[r2SCAN] Rb2CsTcO4 in I-4, No. 82: electron effective mass m* = 1.62 m₀
[r2SCAN] BaCaBeSb2 in Cmc2_1, No. 36, at 2 GPa: frequency of the lowest Γ-point optical mode (negative values denote imaginary frequencies) = 56.01 1/cm
[PBEsol] Ta2ZrSi2C5 in P3m1: E_form = 0.01 eV/atom
[MS-B86bl] Zr7Mo in P4/mmm, No. 123: density of states within about 0.2 eV of the Fermi energy = 1.560 states/eV per atom
[PBEsol] ZnGa3 in I4/mmm: density = 6.772 g/cm3, mean nearest-neighbour distance = 2.846 Å, lattice constant a = 4.165 Å, unit-cell edge length c = 7.763 Å, average distance from the Ga site to its 12 nearest neighbors = 2.879 Å
[PBEsol] Pd2In in R3m, No. 160: E_form = -0.24 eV/atom [expt.: Pd2In (Pnma): formation enthalpy = -181.2 kJ/mol (powder, 320 K, liquid-tin solution calorimetry)]
[r2SCAN] Mg3Pt2Au in P4/mmm, No. 123, -1.5% biaxial strain in the (110) plane: frequency of the lowest Γ-point optical mode (negative values denote imaginary frequencies) = 60.47 1/cm
[r2SCAN] L10 NiPd in P4/mmm: frequency of the lowest Γ-point optical mode (negative values denote imaginary frequencies) = 178.6 1/cm
[LDA] monoclinic digallium trisulfide in Cc, No. 9: computed direct band gap = 1.543 eV [expt.: band gap = 3.05 eV (monoclinic, single crystal, 300 K, thermoreflectance)]
[HISS] La7In in Fm-3m, +4.5% uniaxial strain along [110], other dimensions held (remark: without LO-TO splitting): highest optical phonon frequency at Γ = 95 1/cm
[HISS] Na2HgSiSe4 in I-42m, No. 121: directional harmonic mean hole mass ⟨1/mh*⟩⁻¹ = 1.054 m₀, shear modulus (VRH average) = 6.95 GPa, modulus of elasticity (Hill average) = 19.59 GPa, C11 = 46.05 GPa, C12 = 35.44 GPa, C13 = 25.05 GPa
[r2SCAN] V2Co3 in I4/mmm, at 16 GPa: magnetization M = 0.43 Bohr magnetons per atom
[HISS] SrFeCoSi2 in I-4m2, No. 119, +0.75% biaxial strain in the (001) plane: V/N = 16.8 Å³ per atom
[PBEsol] Sc3TiIn4 in I4/mmm, on the lattice of LuSc3In4: frequency of the lowest Γ-point optical mode (negative values denote imaginary frequencies) = 47.14 1/cm
[PET-OMat-S (machine-learned potential)] Li2CuP in F-43m, No. 216: compression modulus = 75 GPa
[HSE06] L12 yttrium trialuminide (remark: doubtful: it includes the strain energy of another functional's geometry): energy relative to the P63/mmc phase = 18.10 meV per atom
[HSE06] Zr2WC2 in R3m, No. 160: density of states within about 0.2 eV of the Fermi energy = 0.240 states/eV per atom
[PBEsol] ordered Mg0.25Zn0.75O in Cmmm, No. 65, -1.6% uniaxial strain along [100]: strain energy per atom = 1.734 meV per atom, uniaxial stress (+ tensile, − compressive) = -3.490 GPa
[HSE06] Ti8Ni2AgPd in I4/mmm, No. 139: density of states within about 0.4 eV of the Fermi energy = 0.502 states/eV per atom, ΔH_mix relative to Ti4NiPd (P4/mmm) and Ti4NiAg (P4/mmm) = 5.972 meV per atom
[PBEsol] Rb2PtF4Cl2 in I4/mmm: V/N = 20.6 Å³ per atom
[vdW-DF] LiAgIn2 in Fm-3m (remark: without LO-TO splitting): highest optical phonon frequency at Γ = 180 1/cm
[PET-OMAD-S (machine-learned potential)] BeCdSe2 in Pmc2_1, No. 26: frequency of the lowest Γ-point optical mode (negative values denote imaginary frequencies) = 43.90 1/cm, directionally averaged lattice thermal conductivity κL at room temperature = 8.832 W m-1 K-1, isotropic average of the lattice thermal conductivity tensor at room temperature in the absence of isotopic disorder = 9.177 W m-1 K-1
[HSE06+D3] BiSbTe2Cl2 in Pm, No. 6: V/N = 32.6 Å³ per atom
[TM] ScYAl2N4 in P2/m, No. 10: V/N = 10.6 Å³ per atom